Relaxed structures from a DFT study of Cr on Y's site in Y3Al5O12 (Ia-3d)

They can include metastable forms and reference structures, such as a clean host or a free molecule. Learned potentials proposed many of the starting structures, and made any amorphous part.

A periodic cell (Al20CrO48Y11, charge -2, net moment 5 μB), relaxed in HSE06:
80
Lattice="6.0052 6.0052 -6.0052 6.0052 6.0052 6.0052 6.0052 -6.0052 -6.0052" pbc="T T T"
O 11.579 0.645 -10.28
Al 10.566 0 -9.01
O 13.236 2.558 -8.627
O 9.382 1.208 -8.422
Al 12.011 3.026 -7.5
O 8.41 3.338 -7.23
O 7.808 -0.365 -6.623
O 6.614 -4.209 -6.395
O 11.397 1.807 -6.373
O 12.611 4.224 -6.343
Al 9.019 -1.506 -6.019
Y 9.021 1.493 -6.009
Al 9.01 4.494 -6.032
Y 15.026 4.512 -6.007
Al 6.017 6.003 -5.99
O 6.606 1.78 -5.673
O 7.785 5.621 -5.561
O 10.218 -0.368 -5.393
O 13.812 6.369 -5.394
O 8.402 -2.616 -4.802
O 14.416 2.666 -4.786
O 9.624 3.367 -4.813
Y 6.028 -3.069 -4.481
Al 6.006 2.977 -4.516
Y 12 3.003 -4.499
O 6.38 -0.583 -4.215
O 12.351 0.623 -4.197
O 11.639 5.417 -4.213
O 9.443 7.275 -3.653
O 8.67 1.191 -3.629
O 15.387 4.797 -3.594
O 4.781 2.395 -3.379
O 7.231 3.448 -3.389
O 13.214 8.393 -3.37
Y 4.506 -0.001 -3.006
Al 7.522 -0.001 -3.005
Y 10.509 -0.001 -3.006
Al 3.006 3.004 -2.994
Al 8.999 3.02 -3.007
Cr 7.509 5.988 -3.021
Al 10.455 6.005 -3.005
Y 13.514 6.005 -3.005
Al 8.998 8.988 -3.003
O 4.78 -2.396 -2.632
O 10.804 2.389 -2.638
O 13.214 3.616 -2.641
O 8.671 -1.192 -2.381
O 2.631 1.209 -2.423
O 9.441 4.736 -2.359
O 6.38 0.581 -1.796
O 11.639 6.592 -1.797
O 5.571 5.357 -1.734
Al 12.003 3.013 -1.5
Y 6.027 3.067 -1.528
Y 12.001 9.006 -1.512
O 8.402 2.615 -1.209
O 3.585 3.339 -1.208
O 9.624 8.642 -1.198
O 4.231 -0.374 -0.61
O 10.218 0.367 -0.616
O 7.785 6.388 -0.447
O 11.431 4.208 -0.341
Y 8.988 4.529 -0.068
Al 6.005 0.01 -0.001
Al 9.019 1.505 0.008
Al 6.018 6.007 -0.022
Al 12.01 5.993 -0.004
Al 9.01 7.515 0.021
Y 2.984 1.476 0.063
O 5.426 1.797 0.335
O 6.614 4.208 0.385
O 11.397 10.202 0.362
O 10.236 6.378 0.605
O 9.59 2.664 1.203
Al 5.997 2.991 1.495
O 8.636 4.795 2.417
O 4.799 3.616 2.633
Al 9.011 3 2.989
Al 7.494 6.005 3
O 6.345 5.381 4.192

A periodic cell (Al20CrO48Y11, charge -3), relaxed in HSE06 with forces of up to 0.13 eV/Å left:
80
Lattice="6.0052 6.0052 -6.0052 6.0052 6.0052 6.0052 6.0052 -6.0052 -6.0052" pbc="T T T"
O 11.572 0.672 -10.318
Al 10.627 0.002 -9.026
O 13.23 2.456 -8.574
O 9.404 1.192 -8.441
Al 11.986 3.004 -7.491
O 8.411 3.323 -7.25
O 7.801 -0.394 -6.63
O 6.615 -4.211 -6.417
O 11.328 1.798 -6.372
O 12.593 4.203 -6.337
Al 8.989 -1.542 -6.019
Al 11.94 -0.025 -5.98
Y 9 1.472 -6.045
Al 9.004 4.473 -6.038
Y 15.034 4.501 -5.977
Al 6.029 5.993 -5.974
Al 11.993 6.004 -6.004
O 6.607 1.769 -5.69
O 7.793 5.618 -5.592
O 10.188 -0.401 -5.412
O 13.806 6.368 -5.395
O 9.616 3.314 -4.852
O 8.383 -2.657 -4.794
O 14.471 2.636 -4.847
Y 5.998 -3.092 -4.497
Al 5.98 2.944 -4.53
Y 11.994 2.974 -4.512
O 6.377 -0.608 -4.232
O 12.281 0.61 -4.153
O 11.619 5.43 -4.192
O 8.666 1.148 -3.649
O 15.422 4.791 -3.587
O 9.34 7.215 -3.589
O 4.776 2.38 -3.365
O 7.215 3.36 -3.423
O 13.221 8.383 -3.395
Al 8.964 2.961 -3.057
Y 4.485 0 -3.046
Al 7.495 -0.015 -3.013
Y 10.484 -0.022 -2.969
Y 13.524 5.998 -3.023
Al 8.992 8.984 -2.989
Al 10.437 5.993 -2.919
O 13.215 3.597 -2.681
O 4.792 -2.404 -2.648
O 10.796 2.364 -2.647
O 9.409 4.634 -2.512
O 8.626 -1.216 -2.402
O 2.612 1.204 -2.427
Cr 8.013 6.278 -2.245
O 6.361 0.551 -1.8
O 5.693 5.403 -1.765
O 11.692 6.602 -1.801
Y 6.069 3.095 -1.551
Al 12.003 3.003 -1.526
Y 12.018 9.017 -1.525
O 8.375 2.584 -1.235
O 3.571 3.334 -1.22
O 9.712 8.773 -1.22
O 4.223 -0.393 -0.611
O 10.206 0.362 -0.629
O 11.434 4.213 -0.387
O 7.631 6.472 -0.281
Y 8.961 4.628 -0.231
Al 9.064 7.478 -0.166
Y 2.981 1.447 0.042
Al 9.013 1.519 0.004
Al 12.006 5.988 -0.012
O 5.396 1.777 0.332
O 6.574 4.201 0.383
O 11.411 10.207 0.381
O 10.261 6.4 0.639
O 9.609 2.668 1.187
Al 5.995 2.969 1.476
O 8.624 4.79 2.44
O 4.788 3.586 2.598
Al 9.011 3.003 2.953
Al 7.478 5.994 2.994
Al 9.019 8.988 2.973
O 6.335 5.362 4.194

A periodic cell (Al20CrO48Y11, charge -3, net moment 4 μB), relaxed in HSE06 with forces of up to 0.11 eV/Å left:
80
Lattice="6.0052 6.0052 -6.0052 6.0052 6.0052 6.0052 6.0052 -6.0052 -6.0052" pbc="T T T"
O 11.604 0.633 -10.294
Al 8.997 -2.994 -8.996
Al 10.58 -0.006 -9.034
O 13.231 2.542 -8.634
O 9.446 1.231 -8.451
Al 12.011 3.021 -7.506
O 8.434 3.399 -7.263
O 7.778 -0.439 -6.602
O 6.623 -4.215 -6.397
O 11.408 1.806 -6.381
O 12.61 4.221 -6.352
Y 8.938 1.484 -6.1
Al 9.021 -1.525 -6.006
Al 12.002 0.013 -6.026
Al 9.025 4.499 -6.029
Y 15.038 4.505 -5.998
Al 6.031 5.982 -6
O 6.58 1.741 -5.61
O 7.799 5.623 -5.555
O 10.21 -0.377 -5.403
O 13.817 6.366 -5.416
O 8.404 -2.634 -4.792
O 14.419 2.658 -4.784
O 9.613 3.358 -4.819
Y 6.03 -3.083 -4.487
Al 5.989 2.972 -4.509
Y 11.986 3.01 -4.502
O 6.372 -0.611 -4.208
O 12.35 0.617 -4.202
O 11.633 5.422 -4.213
O 9.438 7.264 -3.664
O 8.664 1.176 -3.612
O 15.394 4.796 -3.59
O 4.769 2.398 -3.366
O 7.226 3.437 -3.392
O 13.239 8.411 -3.441
Y 4.503 -0.003 -3.005
Al 7.518 -0.014 -3.006
Y 10.509 -0.023 -3.015
Al 8.996 2.985 -3.025
Al 10.437 5.987 -3.016
Al 9.005 8.969 -2.994
Cr 7.5 5.859 -2.882
Y 13.514 6.077 -2.928
O 4.79 -2.382 -2.644
O 10.799 2.38 -2.635
O 13.21 3.593 -2.639
O 8.664 -1.207 -2.381
O 2.634 1.201 -2.424
O 9.427 4.711 -2.378
O 6.376 0.577 -1.8
O 11.569 6.562 -1.775
O 5.568 5.358 -1.741
Al 12.002 3.003 -1.501
Y 6.029 3.064 -1.53
Y 12.082 8.913 -1.516
O 8.4 2.608 -1.21
O 3.587 3.33 -1.204
O 9.604 8.623 -1.198
O 4.243 -0.367 -0.604
O 10.223 0.36 -0.62
O 7.776 6.386 -0.449
O 11.408 4.189 -0.341
Y 8.979 4.522 -0.075
Al 6.02 0.009 0.008
Al 9.022 1.498 0.004
Al 11.996 5.972 0.002
Al 9.008 7.506 0.027
Y 2.988 1.472 0.063
O 5.427 1.798 0.327
O 6.602 4.218 0.369
O 11.405 10.191 0.362
O 10.224 6.364 0.62
O 9.61 2.661 1.189
Al 5.992 3.002 1.48
O 8.638 4.799 2.391
O 4.801 3.602 2.627
Al 9.02 3.007 2.971
Al 7.496 6.002 2.994
O 6.356 5.394 4.188

A periodic cell (Al20CrO48Y11, charge -3, net moment 4 μB), relaxed in HSE06 with forces of up to 0.12 eV/Å left:
80
Lattice="6.0052 6.0052 -6.0052 6.0052 6.0052 6.0052 6.0052 -6.0052 -6.0052" pbc="T T T"
O 11.594 0.638 -10.295
Al 8.998 -2.989 -8.995
Al 10.579 -0.003 -9.025
O 13.235 2.551 -8.63
O 9.444 1.233 -8.446
Al 12.012 3.03 -7.503
O 8.433 3.401 -7.258
O 7.78 -0.429 -6.599
O 6.62 -4.205 -6.392
O 11.416 1.81 -6.382
O 12.61 4.228 -6.348
Y 8.95 1.492 -6.086
Al 9.022 -1.516 -6.004
Al 12.014 0.015 -6.032
Al 9.024 4.505 -6.028
Y 15.039 4.511 -5.995
Al 6.025 5.991 -6.005
O 6.583 1.752 -5.61
O 7.794 5.627 -5.557
O 10.216 -0.372 -5.402
O 13.815 6.374 -5.411
O 8.41 -2.629 -4.79
O 14.417 2.662 -4.781
O 9.613 3.37 -4.814
Y 6.031 -3.072 -4.482
Al 5.992 2.982 -4.505
Y 11.987 3.015 -4.5
O 6.374 -0.605 -4.205
O 12.357 0.622 -4.204
O 11.629 5.426 -4.21
O 9.436 7.268 -3.652
O 8.66 1.188 -3.607
O 15.395 4.8 -3.586
O 4.77 2.402 -3.364
O 7.222 3.453 -3.383
O 13.241 8.416 -3.434
Y 4.505 0.002 -3.002
Al 7.517 -0.005 -3.002
Y 10.51 -0.012 -3.016
Al 8.99 3.005 -3.018
Cr 7.505 6.004 -3.009
Al 10.44 5.99 -3.007
Al 9.008 8.983 -2.99
Y 13.512 6.074 -2.936
O 4.79 -2.378 -2.639
O 10.8 2.387 -2.633
O 13.211 3.598 -2.635
O 8.665 -1.198 -2.382
O 2.636 1.209 -2.419
O 9.427 4.719 -2.366
O 6.375 0.585 -1.796
O 11.576 6.569 -1.771
O 5.579 5.358 -1.742
Al 12.001 3.011 -1.499
Y 6.025 3.069 -1.528
Y 12.072 8.93 -1.514
O 8.396 2.616 -1.205
O 3.586 3.337 -1.201
O 9.605 8.634 -1.195
O 4.241 -0.36 -0.602
O 10.223 0.371 -0.617
O 7.787 6.385 -0.456
O 11.411 4.197 -0.336
Y 8.985 4.527 -0.072
Al 6.017 0.015 0.012
Al 9.02 1.505 0.007
Al 12.001 5.982 0.006
Al 9.009 7.512 0.025
Y 2.986 1.477 0.065
O 5.424 1.804 0.331
O 6.607 4.22 0.37
O 11.408 10.2 0.365
O 10.226 6.37 0.624
O 9.611 2.668 1.193
Al 5.994 3.006 1.484
O 8.642 4.804 2.395
O 4.801 3.607 2.628
Al 9.02 3.011 2.977
Al 7.5 6.008 2.995
O 6.357 5.405 4.189

A periodic cell (Al20CrO48Y11, charge +3), relaxed in HSE06 with forces of up to 0.16 eV/Å left:
80
Lattice="6.0052 6.0052 -6.0052 6.0052 6.0052 6.0052 6.0052 -6.0052 -6.0052" pbc="T T T"
O 11.911 0.476 -10.274
Al 10.625 0.052 -9.089
Al 9.015 3.002 -9.006
O 13.209 2.684 -8.644
O 9.477 1.192 -8.413
Al 11.989 3.038 -7.48
O 8.405 3.327 -7.219
O 7.807 -0.379 -6.599
O 6.65 -4.237 -6.373
O 11.462 1.751 -6.375
O 12.554 4.239 -6.303
Al 9.05 -1.499 -5.988
Al 5.999 -0.011 -5.992
Y 9.034 1.464 -6.032
Al 9.087 4.403 -6.026
Y 14.981 4.515 -5.982
Al 11.963 5.995 -5.947
O 6.61 1.776 -5.667
O 10.284 -0.357 -5.437
O 13.769 6.369 -5.357
O 7.742 5.444 -5.291
O 8.491 -2.687 -4.776
O 14.469 2.691 -4.756
O 9.664 3.309 -4.791
Al 5.924 2.967 -4.592
Y 6.049 -2.944 -4.474
Y 12.044 3.011 -4.478
O 6.397 -0.618 -4.198
O 11.531 5.419 -4.167
O 12.351 0.669 -4.082
O 8.619 1.227 -3.603
O 7.273 3.707 -3.556
O 15.489 4.827 -3.576
Cr 7.503 5.516 -3.477
O 8.724 6.724 -3.44
O 13.21 8.399 -3.368
O 4.87 2.42 -3.328
Y 4.5 -0.031 -3.022
Al 7.481 0.032 -2.972
Al 9.073 2.902 -2.999
Al 3.049 3.048 -3
Y 13.512 6.008 -2.988
Al 8.902 -2.79 -2.906
Y 10.511 0.047 -2.943
Al 10.393 5.901 -2.93
O 4.757 -2.37 -2.613
O 10.807 2.432 -2.59
O 13.253 3.638 -2.625
O 9.111 4.718 -2.501
O 2.672 1.238 -2.385
O 8.667 -1.089 -2.319
O 6.273 5.54 -2.26
O 6.333 0.605 -1.752
O 11.54 6.585 -1.796
Y 6.048 2.866 -1.452
Al 12.048 3.022 -1.477
Y 11.985 8.968 -1.524
O 8.361 2.617 -1.22
O 3.677 3.403 -1.217
O 9.557 8.625 -1.24
O 4.138 -0.339 -0.57
O 10.213 0.398 -0.554
O 11.382 4.226 -0.377
O 7.811 6.357 -0.309
Al 11.947 -0.012 -0.086
Y 2.958 1.538 -0.129
Al 8.971 1.511 0.034
Al 9.03 7.521 0.048
Y 8.964 4.521 0.071
Al 6.113 6.088 0.219
O 6.525 4.218 0.33
O 11.355 10.207 0.319
O 5.329 1.774 0.412
O 10.257 6.383 0.646
O 9.638 2.611 1.237
Al 5.964 3.007 1.516
O 8.615 4.795 2.398
O 4.731 3.561 2.658
Al 7.532 6.022 3.045
O 6.396 5.392 4.242

A periodic cell (Al20CrO48Y11, charge +3), relaxed in DD-RSH-CAM with forces of up to 0.15 eV/Å left:
80
Lattice="6.0052 6.0052 -6.0052 6.0052 6.0052 6.0052 6.0052 -6.0052 -6.0052" pbc="T T T"
O 11.944 0.461 -10.128
Al 10.635 -0.011 -8.953
Al 9.02 2.973 -9.009
O 13.265 2.702 -8.511
O 9.456 1.188 -8.42
Al 11.847 3.068 -7.397
O 8.443 3.33 -7.218
O 7.776 -0.38 -6.599
O 11.386 1.766 -6.36
O 6.613 -4.233 -6.344
O 12.545 4.227 -6.313
Al 8.988 -1.521 -6
Al 11.937 -0.029 -5.982
Y 8.98 1.478 -5.999
Al 9.053 4.443 -6.009
Y 15.016 4.538 -5.969
Al 11.974 6.011 -5.969
O 6.574 1.788 -5.662
O 10.21 -0.385 -5.443
O 7.779 5.499 -5.357
O 13.79 6.358 -5.39
O 8.449 -2.672 -4.753
O 14.501 2.687 -4.771
O 9.623 3.341 -4.773
Al 5.965 3.003 -4.553
Y 6.008 -2.935 -4.54
Y 12.021 3.007 -4.473
O 6.379 -0.615 -4.214
O 12.39 0.583 -4.23
O 11.555 5.429 -4.179
O 8.622 1.233 -3.579
O 8.902 6.893 -3.581
O 7.219 3.731 -3.499
O 15.471 4.814 -3.549
O 4.844 2.409 -3.353
Cr 7.503 5.603 -3.446
O 13.241 8.393 -3.367
Al 9.071 -2.857 -2.986
Y 4.505 -0.001 -2.994
Al 7.485 0.022 -2.997
Y 10.521 0.056 -2.973
Al 3.041 3.028 -2.981
Al 9.032 2.971 -2.994
Al 10.374 5.955 -2.978
Y 13.51 5.995 -3.001
O 4.796 -2.411 -2.66
O 10.803 2.421 -2.616
O 13.236 3.595 -2.637
O 8.643 -1.177 -2.4
O 2.647 1.21 -2.409
O 9.124 4.802 -2.42
O 5.98 5.458 -1.877
O 6.357 0.592 -1.777
O 11.549 6.579 -1.81
Y 6.034 2.967 -1.485
Al 12.038 2.991 -1.494
Y 12.044 8.994 -1.522
O 9.604 8.638 -1.256
O 8.39 2.622 -1.214
O 3.612 3.366 -1.195
O 4.179 -0.37 -0.595
O 10.236 0.379 -0.541
O 11.399 4.195 -0.374
O 7.758 6.502 -0.288
Y 2.969 1.483 -0.042
Al 8.989 1.493 0.011
Al 12 5.998 -0.018
Y 8.995 4.455 0.053
Al 9.171 7.602 0.068
O 11.386 10.214 0.325
O 5.377 1.782 0.386
O 6.589 4.209 0.364
O 10.229 6.342 0.598
O 9.636 2.618 1.205
Al 6.025 2.978 1.497
O 8.649 4.777 2.396
O 4.798 3.537 2.631
Al 7.529 5.996 2.992
O 6.383 5.425 4.206
Al 6.001 5.975 5.959

A periodic cell (Al20CrO48Y11, charge +2, net moment 1 μB), relaxed in DD-RSH-CAM with forces of up to 0.12 eV/Å left:
80
Lattice="6.0052 6.0052 -6.0052 6.0052 6.0052 6.0052 6.0052 -6.0052 -6.0052" pbc="T T T"
O 12.052 0.704 -9.829
Al 9.014 -2.981 -9.009
Al 9.031 2.985 -9.02
Al 10.626 0.005 -8.949
O 13.252 2.405 -8.506
O 9.433 1.192 -8.427
Al 11.955 3.038 -7.464
O 8.443 3.33 -7.245
O 7.78 -0.367 -6.606
O 6.57 -4.221 -6.368
O 11.394 1.786 -6.376
O 12.588 4.23 -6.35
Al 8.982 -1.515 -6.008
Al 11.983 0.003 -5.999
Y 8.996 1.503 -6.028
Al 9.03 4.487 -6.048
Y 15.027 4.546 -5.988
Al 11.988 6.009 -5.999
O 6.527 1.771 -5.705
O 7.79 5.617 -5.632
O 10.215 -0.379 -5.447
O 13.799 6.375 -5.412
O 8.397 -2.658 -4.78
O 14.449 2.676 -4.805
O 9.613 3.374 -4.802
Al 5.862 2.939 -4.611
Y 6.031 -2.958 -4.504
Y 12.021 3.022 -4.511
O 12.399 0.6 -4.274
O 6.355 -0.579 -4.223
O 11.565 5.433 -4.2
O 8.623 1.246 -3.606
O 15.476 4.829 -3.584
O 7.25 3.302 -3.488
O 4.785 2.411 -3.363
O 9.088 7.161 -3.412
O 13.23 8.4 -3.378
Y 10.503 -0.005 -3.068
Al 9.02 -2.936 -2.982
Y 4.493 -0.01 -2.996
Al 7.487 0.028 -3.012
Al 9.088 3.007 -3.001
Al 10.384 5.96 -2.994
Y 13.509 6.013 -3.008
O 4.818 -2.397 -2.656
O 13.234 3.615 -2.651
O 10.814 2.45 -2.647
Cr 7.492 6.501 -2.635
O 9.083 4.86 -2.452
O 8.642 -1.176 -2.436
O 2.619 1.215 -2.425
O 6.365 0.619 -1.795
O 5.874 5.421 -1.814
O 11.565 6.563 -1.824
Y 12.018 8.994 -1.551
Y 5.991 2.954 -1.463
Al 12.028 3.015 -1.505
O 8.439 2.633 -1.22
O 3.604 3.374 -1.213
O 9.644 8.712 -1.209
O 7.793 6.52 -0.759
O 4.226 -0.359 -0.618
O 10.275 0.374 -0.524
O 11.395 4.212 -0.382
Y 2.937 1.469 -0.058
Al 9.024 1.502 0.005
Y 8.98 4.492 -0.003
Al 11.974 5.994 -0.037
Al 9.046 7.573 -0.021
O 5.387 1.795 0.373
O 6.619 4.224 0.363
O 11.445 10.258 0.352
O 10.164 6.366 0.567
O 9.634 2.629 1.209
Al 6.02 2.995 1.491
O 8.652 4.785 2.382
O 4.776 3.548 2.603
Al 7.519 6.002 2.945
O 6.332 5.391 4.096
Al 6.099 5.954 5.83

A periodic cell (Al20CrO48Y11, charge +1, net moment 2 μB), relaxed in DD-RSH-CAM with forces of up to 0.15 eV/Å left:
80
Lattice="6.0052 6.0052 -6.0052 6.0052 6.0052 6.0052 6.0052 -6.0052 -6.0052" pbc="T T T"
O 11.896 0.476 -10.174
Al 10.634 -0.016 -8.998
Al 9.021 2.997 -9.003
Al 14.922 3.038 -8.96
O 13.196 2.628 -8.625
O 9.461 1.183 -8.421
Al 11.988 3.04 -7.48
O 8.428 3.336 -7.207
O 7.796 -0.361 -6.601
O 6.618 -4.241 -6.351
O 11.447 1.781 -6.369
O 12.565 4.233 -6.313
Al 9.02 -1.502 -6.012
Y 9.038 1.477 -6.031
Al 9.053 4.439 -5.997
Y 14.997 4.511 -5.998
Al 11.98 6.005 -5.972
O 6.584 1.788 -5.657
O 10.262 -0.37 -5.491
O 13.786 6.372 -5.391
O 7.784 5.492 -5.289
O 8.442 -2.64 -4.795
O 14.459 2.681 -4.761
O 9.636 3.319 -4.788
Al 5.961 2.999 -4.554
Y 6.042 -2.971 -4.463
Y 12.029 2.994 -4.482
O 6.388 -0.599 -4.199
O 12.341 0.612 -4.15
O 11.579 5.433 -4.177
O 8.631 1.223 -3.58
O 15.444 4.817 -3.56
O 9.009 6.981 -3.618
O 7.228 3.712 -3.502
Cr 7.509 5.626 -3.374
O 13.221 8.397 -3.35
O 4.841 2.419 -3.348
Y 4.503 -0.013 -3.003
Al 7.5 0.004 -2.98
Y 10.512 0.014 -2.978
Al 3.033 3.023 -2.99
Al 9.03 2.97 -3.011
Al 10.385 5.994 -3.003
Y 13.511 6.001 -2.992
O 4.766 -2.387 -2.619
O 10.793 2.451 -2.601
O 13.237 3.603 -2.621
O 9.125 4.821 -2.506
O 8.679 -1.157 -2.377
O 2.65 1.217 -2.399
O 5.995 5.381 -1.994
O 6.357 0.59 -1.772
O 11.555 6.578 -1.805
Y 6.034 2.983 -1.484
Al 12.032 3.005 -1.475
Y 11.979 8.969 -1.514
O 8.395 2.64 -1.225
O 3.626 3.371 -1.206
O 9.569 8.631 -1.21
O 4.168 -0.36 -0.572
O 10.225 0.387 -0.535
O 11.412 4.213 -0.364
O 7.823 6.375 -0.364
Y 2.974 1.503 -0.01
Al 8.986 1.514 0.018
Y 8.97 4.531 0.044
Al 6.094 6.036 0.038
Al 11.997 5.997 0.009
Al 11.988 11.987 -0.02
Al 9.031 7.52 0.05
O 11.381 10.211 0.33
O 5.38 1.782 0.383
O 6.574 4.197 0.378
O 10.248 6.376 0.63
O 9.608 2.624 1.226
Al 5.993 2.982 1.515
O 8.626 4.794 2.417
O 4.748 3.501 2.645
Al 7.513 6.014 3.016
O 6.382 5.414 4.237

A periodic cell (Al20CrO48Y11, net moment 3 μB), relaxed in DD-RSH-CAM with forces of up to 0.14 eV/Å left:
80
Lattice="6.0052 6.0052 -6.0052 6.0052 6.0052 6.0052 6.0052 -6.0052 -6.0052" pbc="T T T"
O 11.844 0.451 -10.166
Al 10.614 -0.028 -8.967
Al 9.023 2.99 -9.004
Al 14.954 2.977 -8.983
O 13.201 2.607 -8.627
O 9.437 1.185 -8.42
Al 11.996 3.035 -7.483
O 8.426 3.341 -7.216
O 7.794 -0.359 -6.608
O 11.429 1.796 -6.364
O 6.607 -4.234 -6.344
O 12.578 4.229 -6.32
Al 9.011 -1.499 -6.014
Y 9.034 1.486 -6.024
Al 9.053 4.459 -6.02
Y 15.004 4.51 -6.003
Al 11.996 6.008 -5.985
O 6.587 1.778 -5.654
O 10.236 -0.367 -5.45
O 13.797 6.376 -5.403
O 7.828 5.545 -5.346
O 8.421 -2.62 -4.804
O 14.446 2.674 -4.765
O 9.617 3.332 -4.799
Y 6.046 -2.994 -4.459
Al 5.962 2.975 -4.535
Y 12.018 2.99 -4.488
O 6.381 -0.596 -4.204
O 12.34 0.604 -4.164
O 11.599 5.441 -4.189
O 8.635 1.217 -3.586
O 15.426 4.804 -3.554
O 9.185 7.166 -3.613
O 7.186 3.65 -3.449
Cr 7.511 5.594 -3.404
O 4.81 2.403 -3.35
O 13.224 8.392 -3.347
Y 4.505 -0.008 -2.996
Al 7.506 -0.006 -2.984
Y 10.507 -0.003 -2.993
Al 3.017 3.01 -2.986
Al 9.011 2.985 -3.012
Al 10.405 6.032 -3.017
Y 13.514 5.996 -3
O 4.771 -2.394 -2.622
O 10.789 2.447 -2.614
O 13.226 3.591 -2.62
O 9.177 4.832 -2.538
O 8.678 -1.175 -2.384
O 2.642 1.208 -2.401
O 6.365 0.588 -1.781
O 5.823 5.38 -1.824
O 11.582 6.578 -1.804
Y 6.016 3.029 -1.485
Al 12.018 2.999 -1.476
Y 11.985 8.975 -1.502
O 8.407 2.65 -1.218
O 3.609 3.359 -1.2
O 9.588 8.636 -1.192
O 4.198 -0.36 -0.586
O 10.23 0.377 -0.542
O 11.411 4.21 -0.358
O 7.817 6.37 -0.383
Y 2.993 1.503 0.038
Al 9 1.514 0.01
Y 8.966 4.533 0.023
Al 6.063 6.016 -0.012
Al 11.996 5.995 0.002
Al 9.021 7.515 0.045
Al 12.006 11.988 -0.004
O 11.401 10.2 0.342
O 5.397 1.789 0.371
O 6.593 4.19 0.398
O 10.241 6.371 0.622
O 9.607 2.631 1.222
Al 6.002 2.98 1.519
O 8.632 4.791 2.42
O 4.776 3.541 2.651
Al 7.507 6.009 3.01
O 6.376 5.409 4.232

A periodic cell (Al20CrO48Y11, charge -1, net moment 4 μB), relaxed in DD-RSH-CAM:
80
Lattice="6.0052 6.0052 -6.0052 6.0052 6.0052 6.0052 6.0052 -6.0052 -6.0052" pbc="T T T"
O 11.752 0.607 -10.196
Al 10.594 -0.001 -9.01
Al 14.982 2.987 -9.003
O 13.22 2.564 -8.63
O 9.41 1.194 -8.433
Al 12.005 3.035 -7.498
O 8.43 3.333 -7.232
O 7.801 -0.362 -6.614
O 6.597 -4.2 -6.385
O 11.419 1.804 -6.375
O 12.592 4.226 -6.339
Al 9.012 -1.505 -6.025
Y 9.02 1.493 -6.013
Al 9.018 4.492 -6.041
Y 15.024 4.511 -6.003
Al 6.039 5.997 -5.993
O 6.587 1.778 -5.678
O 7.801 5.624 -5.569
O 10.233 -0.37 -5.456
O 13.806 6.366 -5.403
O 8.419 -2.627 -4.811
O 14.436 2.671 -4.784
O 9.601 3.369 -4.811
Y 6.029 -3.024 -4.487
Al 5.999 2.969 -4.519
Y 12.002 3.007 -4.502
O 6.38 -0.581 -4.214
O 12.345 0.61 -4.19
O 11.612 5.428 -4.2
O 8.674 1.186 -3.616
O 15.416 4.809 -3.583
O 9.271 7.191 -3.617
O 4.783 2.4 -3.374
O 7.214 3.443 -3.386
O 13.22 8.402 -3.366
Al 3.013 -3.01 -3.01
Y 4.508 -0.001 -3.005
Al 7.519 -0.001 -3.005
Y 10.507 -0.001 -3.006
Al 3.013 3.008 -3.001
Al 8.976 3.017 -3.013
Cr 7.512 5.995 -3.015
Al 10.428 6.006 -3.006
Y 13.515 6.005 -3.006
O 4.783 -2.401 -2.636
O 10.788 2.452 -2.637
O 13.22 3.607 -2.645
O 8.675 -1.187 -2.395
O 2.632 1.207 -2.425
O 9.268 4.821 -2.397
O 6.379 0.58 -1.797
O 5.742 5.392 -1.817
O 11.611 6.581 -1.811
Y 6.028 3.024 -1.521
Al 12.009 3.019 -1.501
Y 12.002 9.001 -1.511
O 8.419 2.626 -1.2
O 3.594 3.361 -1.221
O 9.601 8.64 -1.2
O 4.228 -0.369 -0.605
O 10.234 0.369 -0.554
O 11.421 4.219 -0.362
O 7.801 6.384 -0.44
Al 5.998 0.004 0.003
Y 2.984 1.483 0.018
Al 9.012 1.504 0.014
Y 8.987 4.521 -0.023
Al 6.039 6.012 -0.019
Al 12.003 5.999 -0.009
Al 9.017 7.517 0.03
O 5.416 1.785 0.356
O 6.598 4.199 0.376
O 11.419 10.204 0.364
O 10.233 6.373 0.599
O 9.6 2.643 1.215
Al 6.004 2.984 1.496
O 8.637 4.796 2.42
O 4.783 3.552 2.632
Al 7.497 6.004 2.999
O 6.34 5.394 4.185
